Computed values

When NbZn2Ga in No. 123 (-0.75% [100] uniaxial strain) is calculated with HSE06 (remark: without LO-TO splitting), the ω_max(Γ) is 252 1/cm. We ran GFN1-xTB (tight binding) on InGa2P3 in No. 119 (+2.4% (001) biaxial strain, out-of-plane dimension fixed) and found that its lowest zone-center optical phonon frequency (negative if imaginary) is 71.09 1/cm. When Ba2NH in No. 164 is calculated with PET-MAD-S 1.6 (machine-learned potential), the lowest zone-center optical phonon frequency (negative if imaginary) is 74.43 1/cm. When Al4SnSiTe2 in I-4 is calculated with PBEsol (remark: doubtful), the orientationally averaged electronic relative permittivity εr,∞ is 12.45 and the static refractive index n(0) averaged over directions is 3.528. When SrRhGa6 in No. 123 is calculated with r2SCAN, the mass density is 6.610 g/cm³, the average nearest-neighbour interatomic distance is 2.622 Å, the a-axis lattice constant is 4.318 Å, the c-axis lattice parameter is 8.204 Å and the average Ga-site bond length (first coordination sphere) is 2.764 Å. In the lab, unstrained TiO2 (anatase, I41/amd) shows an electronic permittivity of 6.25 (at 600 nm) and a refractive index of 2.56 (single crystal, at 589 nm, natural mineral). We ran r2SCAN+D3(BJ) on anatase TiO2 in I41/amd (+1.5% uniaxial strain along [100]) and found that its lowest zone-center optical phonon frequency (negative if imaginary) is 118.9 1/cm, its orientationally averaged electronic relative permittivity εr,∞ is 6.018 and its static refractive index n(0) averaged over directions is 2.453. In the lab, C2HgN2S2 (C2/m) at ambient pressure shows a volume of 20.12 Å³/atom (diffraction). When C2HgN2S2 in No. 12 (at 1.5 GPa) is calculated with optPBE-vdW, the atomic volume is 19 Å³ per atom. When Pb3MoO6 in No. 148 is calculated with HSE12s (remark: without LO-TO splitting), the ω_max(Γ) is 776 1/cm.